AlGa2Sb3 [I-4m2]
functional: evGW0@r2SCAN
computed Eg^dir: 1.296 eV

Ir2BaSi2 [I4/mmm]
functional: HSE
electronic density of states near the Fermi level (within about 0.2 eV): 0.185 states/eV per atom

AlRh2Si2 [P-3m1], on the lattice of Ni2AlSi2
functional: GGA-PBEsol
remark: without LO-TO splitting
highest optical phonon frequency at Γ: 505 cm⁻¹

SiGe4C [P3m1], at 1.5 GPa
functional: r²SCAN
computed VBM–CBM gap: 0.0 eV

Rh3Zr2Si [R-3m]
functional: HSE
electronic density of states near the Fermi level (within about 0.2 eV): 0.422 states/eV per atom

AlScN2 [P4/mmm], at 4.5 GPa
functional: SCAN
computed Eg^dir: 1.086 eV

Al6Ga2Co [P-62m]
functional: GGA-PBEsol
electronic density of states near the Fermi level (within about 0.2 eV): 0.265 states/eV per atom
arithmetic mean of the Voigt and Reuss shear moduli: 47.54 GPa
aggregate Young's modulus Y (VRH): 121.1 GPa
C11: 175.7 GPa
C12: 53.02 GPa
C13: 62.82 GPa

CdBeGe2As4 [I-4]
functional: GGA-PBEsol
E_f: -0.1 eV/atom

PtCu4Hf [F-43m]
functional: SevenNet-l3i5 (machine-learned potential)
volume: 14 Å^3/atom

Ba2PCl [R-3m]
functional: GGA-PBEsol
E_f: -1.7 eV/atom

Ag4CaP2 [Cmmm], at 2.5 GPa
functional: HSE
remark: without LO-TO splitting
highest optical phonon frequency at Γ: 439 cm⁻¹

Al2O3 (aluminium oxide) [C2/m]
functional: PET-MAD-S 1.6+D3(BJ) (machine-learned potential)
volume: 9 Å^3/atom
experiment: Al2O3 (R-3c): volume = 8.48 Å³/atom (diffraction)

Zn2NaKP2 [P-3m1]
functional: SOGGA
C13: 14.06 GPa
C33: 43.91 GPa
C44: 19.49 GPa
Poisson's ratio (Voigt–Reuss–Hill average): 0.215
longitudinal acoustic velocity (polycrystalline average): 5.080 km/s
isotropic aggregate VS: 3.060 km/s

PbZr2Ca2GeO10 [P1]
functional: r²SCAN
electron effective mass: 0.83 m0

MgSnF6 (magnesium hexafluorostannate) [R-3]
functional: r²SCAN
remark: doubtful: two programs disagree under PBEsol
unit-cell edge length a: 5.198 angstrom
experiment: a = 5.31, c = 13.58 Å (LiSbF6 type)

CoPt3O6 [Cmmm], at 2 GPa
functional: r2SCAN+rVV10
remark: not the ground state
largest on-site spin moment: 2.659 μB